DFT results

LaAuAl4Si2 [R-3m] | r²SCAN | total magnetic moment per atom 0.00 μB per atom
indium telluride (InTe) [F$\bar{4}$3m] | r2SCAN+rVV10 | cell volume per atom 41.7 Å³/atom [measured: InTe (Fm-3m): volume = 29.22 Å³/atom (diffraction)]
Sr4SiAs4 [I-42m], no spin | r2SCAN+rVV10 | theoretical bandgap energy 1.01 eV
strontium tin tantalum oxide (SrSn$_{4}$Ta$_{4}$O$_{15}$) [P$\bar{3}$m1] | r²SCAN | total magnetic moment per atom 0.00 μB per atom
sodium calcium antimonide (NaCaSb) [P4/nmm] | r2SCAN+rVV10 | theoretical bandgap energy 1.38 eV
AgRh(CO$_{3}$)$_{2}$ [P$\bar{3}$c1] | r2SCAN+D4 | cell volume per atom 11.4 Å³/atom
S$_{4}$N$_{4}$ [I$\bar{4}$m2] | r2SCAN+D4 | cell volume per atom 19.8 Å³/atom
lithium lutetium copper phosphide (LiLuCu$_{2}$P$_{2}$) [P$\bar{3}$m1] | r²SCAN | formation energy -0.86 eV atom⁻¹